- Zn₁₆S₁₅Br (I4̄3m): r2SCAN meta-GGA bulk modulus 67 GPa
- La₂SbSe (110) surface (P4/mmm): r2SCAN+rVV10 electron work function 3.0 eV
- Sc₃GaO (Pm3̄m): r2SCAN+rVV10 mean atomic volume 16 Å³/atom
- ScAu₄ (I4/m): r2SCAN meta-GGA ρ_calc 15.62 g/cm³, energy above the convex hull of competing phases -37 meV atom⁻¹, cohesive energy per atom 4.13 eV atom⁻¹, total density of states (TDOS) at EF 0.29 per eV per atom
- L21 ScAu₂In: r2SCAN meta-GGA mean atomic volume 19 Å³/atom; vs measured: volume 18.73 Å³/atom (diffraction)
- Sr₂AgO₂Cl (R3̄m): r2SCAN+rVV10 ρ_calc 4.45 g/cm³, energy above the convex hull of competing phases 24 meV atom⁻¹, cohesive energy per atom 4.66 eV atom⁻¹
- beta-V₂O₅: r2SCAN+rVV10 magnetic moment 0.0 μB/atom
- Mg₂₆NiO₂₇ (100) surface (Fm3̄m): r2SCAN meta-GGA valence band maximum below the vacuum level 4.6 eV
- Lu₂Ir₂Ga (Immm): r2SCAN meta-GGA formation energy from the elements -1.0 eV atom⁻¹
- hP12-WB₂ (101̄3) surface: r2SCAN+rVV10 γ_surf 2.8 J/m²
- Ca₁₅CuS₁₆ (I4/mmm): HSE06 hybrid DFT mean atomic volume 23 Å³/atom
- LaMg₂Ga₂ (P4/mmm): r2SCAN meta-GGA formation energy from the elements -0.5 eV atom⁻¹
- Ga27BiAs26 (F-43m): r2SCAN meta-GGA shear elastic modulus 46 GPa, E-modulus 114 GPa
- CaCo2Si2 (I4/mmm): r2SCAN+rVV10 ρ_calc 4.85 g/cm³, energy above the convex hull of competing phases -45 meV atom⁻¹, cohesive energy per atom 4.92 eV atom⁻¹, total density of states (TDOS) at EF 0.32 per eV per atom
- GeSi31 (I-43m), (321) surface: r2SCAN meta-GGA (remark: may be polar) γ_surf 1.7 J/m²
- hexagonal OsB₂ (101̄0) surface: r2SCAN+rVV10 γ_surf 2.6 J/m²
- AlB2-type TaB₂ (112̄2) surface: DFT-LDA γ_surf 2.2 J/m²
- SrCo₂Ge₂ (I4/mmm): r2SCAN+rVV10 maximum local magnetic moment 1.31 μ_B, saturation magnetization 0.00 T, magnitude of the spin polarisation of the Fermi-level density of states 0.0 %, energetic preference for ferromagnetism over the lowest-lying alternative ordering -23 meV per magnetic atom
- Mg₂₆FeO₂₇ (Fm3̄m): r2SCAN meta-GGA calculated electronic band gap 1.3 eV
- ZrCu2Zn (Fm-3m), (100) surface: r2SCAN+rVV10 γ_surf 2.3 J/m²
- Ga₂₇As₂₆N (F4̄3m): r2SCAN meta-GGA ρ_calc 5.32 g/cm³, energy above the convex hull of competing phases 34 meV atom⁻¹, cohesive energy per atom 3.32 eV atom⁻¹
- LiSc₂Ru (110) surface (Fm3̄m): r2SCAN meta-GGA γ_surf 1.5 J/m²
- CuMg26O27 (I4/mmm): HSE06 hybrid DFT calculated electronic band gap 3.3 eV
- TaCu₂₆ (Fm3̄m): r2SCAN meta-GGA formation energy from the elements 0.1 eV atom⁻¹
- RuSi₃₁ (310) surface (I4̄3m): r2SCAN meta-GGA (remark: may be polar) γ_surf 1.6 J/m²
- tetragonal Mo₂B: r2SCAN+rVV10 calculated electronic band gap 0.0 eV; vs measured: band gap 0 eV (a metal, no gap)
- behierite (TaBO₄): r2SCAN meta-GGA magnetic moment 0.0 μB/atom